First-principles data

compound  symmetry  system  measured  theory  remark  result
HgSnS  P3m1  -  -  MS0  -  volume 27.0 Å³/atom
Ta2WN3  R32  -  -  WC  -  computed band gap 0.00 eV
Y4HfZr3Sb4  C2/m  -  -  PBEsol  -  formation energy -0.87 eV/atom
cubic boron monophosphide  -  -1% [110] uniaxial strain  unstrained BP (zincblende, F-43m): electronic permittivity 8.6, refractive index 3.1 (300 K)  PBEsol  -  lowest optical phonon at the zone centre (negative if imaginary) 810.8 cm⁻¹; mean electronic relative permittivity 9.337; long-wavelength refractive index (mean over directions) 3.056
AgInGeO4  I-4  -  -  HSE06  -  volume 16.7 Å³/atom
Hf4SnPbAs6  I-42m  (100) biaxial strain, ε = +0.8%  -  r2SCAN  -  energy relative to the unstrained cell 2.113 meV/atom; mean in-plane stress, positive in tension 1.965 GPa
Mo2Ni4Al3Ga3  I4/mmm  -  -  MACE-MPA-0 (machine-learned potential)  -  volume 13.2 Å³/atom
Ba2LaNbO6  I4/m  -1.6% [100] uniaxial strain  -  HSE06  -  computed smallest direct gap 4.717 eV; energy relative to the unstrained cell 1.677 meV/atom; uniaxial stress, positive in tension -2.091 GPa
LaGdGa2Al6  Amm2  -  -  PBEsol  -  bulk modulus 77 GPa
Mg4NiRh  P2/m  -  -  HISS  -  volume 16.9 Å³/atom
LaTi2Ir3  P4/mmm  -  -  HISS  doubtful  density of states within about 0.2 eV of the Fermi level 0.107 states/eV per atom
GaAl6As5Bi2  R3m  -  -  PET-MAD-S 1.6 (machine-learned potential)  -  lowest optical phonon at the zone centre (negative if imaginary) 28.49 cm⁻¹; mean lattice thermal conductivity at 300 K 16.32 W/(m K); lattice thermal conductivity across the c axis at 300 K 21.17 W/(m K); lattice thermal conductivity along the c axis at 300 K 6.637 W/(m K); mean lattice thermal conductivity at 300 K with a single isotope of each element 16.37 W/(m K)
Cu2Ga2SeS3  C2  -  -  PBEsol  -  bulk modulus 83 GPa
Y2SnN  R-3m  -  -  r2SCAN  -  volume 20.8 Å³/atom
KBC  P-6m2  -  -  RPA@r2SCAN  doubtful: it includes the strain energy of another functional's geometry  formation energy 0.14 eV/atom
HfPd6Zn  P4/mmm  (001) biaxial strain, ε = +1.5%  -  HSE06  -  density of states within about 0.2 eV of the Fermi level 0.472 states/eV per atom; energy relative to the unstrained cell 3.223 meV/atom; mean in-plane stress, positive in tension 2.341 GPa
Cs2AuCl  Fm-3m  -  -  r2SCAN  -  mean electron effective mass 0.44 m_e
Ag3InGa2O6  C2/m  -  -  OFR2  -  mean electron effective mass 0.31 m_e
SrMg2PtZn  I4mm  -  -  PET-OMat-S (machine-learned potential)  -  volume 23.3 Å³/atom
TiPd2O6  P-31m  -  -  r2SCAN+rVV10  -  volume 10.3 Å³/atom
Rh4CuAl5  P-6m2  -  -  HSE06  -  formation energy -0.81 eV/atom
Li2O  Fm-3m  +1.6% uniaxial strain along [110]  unstrained Li2O (Fm-3m): volume 8.23 Å³/atom (diffraction)  r2SCAN  -  volume 8.0 Å³/atom
InGa5P4As2  P3m1  -  -  PET-OMat-S (machine-learned potential)  -  bulk modulus 65 GPa
BaMg  Fd-3m  -  -  PET-OMat-S (machine-learned potential)  -  volume 37.2 Å³/atom